{"formula": "SnGeO4", "sg": "Cmmm", "case": "(010) surface, 13.1 Å film", "xc": "PBEsol", "average nearest-neighbor distance ⟨d_NN⟩ [Å]": 1.933, "film thickness t from the outermost nuclear positions [Å]": 12.47, "shortest interatomic distance [Å]": 1.849}
{"formula": "wurtzite-derived MgGeN₂", "case": "neutral germanium self-interstitial, supercell size: 32 atoms", "xc": "LDA", "calculated widest band gap in the vicinity of the Fermi level [eV]": 0.690, "calculated energy separation between the highest filled and lowest empty states [eV]": 0.690, "experimental value": "MgGeN2 (Pna21): band gap 4.28 eV (film, optical transmittance)"}
{"formula": "(100)-oriented LaRh₂B₂C surface", "sg": "I4/mmm", "case": "7.7 Å thick layer", "xc": "r2SCAN", "work function [eV]": 3.9}
{"formula": "rutile (TiO₂)", "case": "(001) surface plane, 7.4 Å thick layer", "xc": "MACE-MPA-0 (machine-learned potential)", "γ_surf [J m⁻²]": 1.4, "experimental value": "TiO2 (rutile, P42/mnm): mean surface energy 2.2 J/m² (surface enthalpy)"}
{"formula": "(112̄0)-oriented RbLuOS surface", "sg": "R3m", "case": "3.7 Å thick layer", "xc": "PBEsol", "IP [eV]": 4.6}
{"formula": "Zr₄C₃N", "sg": "R3̄m", "xc": "PBE", "density of states within about 0.4 eV of the Fermi energy [states/eV per atom]": 0.172}
{"formula": "CaSc2CO2", "sg": "I4/mmm", "xc": "SevenNet-0 (machine-learned potential)", "Hill shear modulus [GPa]": 41.30, "aggregate Young's modulus Y (VRH) [GPa]": 110.8, "elastic stiffness c11 [GPa]": 157.1, "elastic stiffness c12 [GPa]": 108.7, "elastic stiffness c13 [GPa]": 84.44, "elastic stiffness c33 [GPa]": 178.2}
{"formula": "Sn3SiO8", "sg": "Cmmm", "case": "Cl substituting for O (next to 1 Si and 2 Sn), 1 in 16", "xc": "PBEsol", "ΔE_sub [eV]": 3.9}
{"formula": "Ag₂PdO₂", "sg": "Immm", "xc": "PBEsol", "remark": "doubtful: it includes the strain energy of another functional's geometry", "E_form [eV atom⁻¹]": -0.3}
{"formula": "ScZrCo₂In", "sg": "Cmmm", "xc": "r2SCAN+rVV10", "density of states within about 0.4 eV of the Fermi energy [states/eV per atom]": 0.948}
{"formula": "PbGe₇", "sg": "P3m1", "xc": "r2SCAN", "density of states within about 0.4 eV of the Fermi energy [states/eV per atom]": 0.111}
{"formula": "In3Ga2P4As", "sg": "Imm2", "case": "(010) surface, 4.1 Å film", "xc": "PBEsol", "electron affinity [eV]": 3.8}